Calculated properties

According to DFT-r2SCAN, GeHfO3 (R3m, #160) has a conduction-band effective mass of 0.65 m_e.

In the lab, InSe (R3m) shows a band gap of 1.35 eV (at an unstated temperature, from exciton peaks in transmission). At the HSE06+D3 level, InSe (indium monoselenide) (C2/m, #12) shows a theoretical E_gap of 1.9 eV.

As measured, Sc3AlN (Pm-3m) has a resistivity of 41.2 μΩ cm (single crystal, film, 295 K). According to DFT-r2SCAN, Sc3AlN (P6_3/mmc, #194) has a resistivity ρ at 300 K of 57 μΩ-cm.

According to PET-MAD-S 1.6 (machine-learned potential), Ca2BN2H (R-3m, #166) has a Voigt–Reuss–Hill shear modulus of 16.75 GPa, a Hill-averaged Young's modulus of 44.81 GPa, an elastic constant C11 of 84.16 GPa, an elastic constant C12 of 50.86 GPa, an elastic constant C13 of 26.25 GPa and an elastic constant C33 of 57.04 GPa.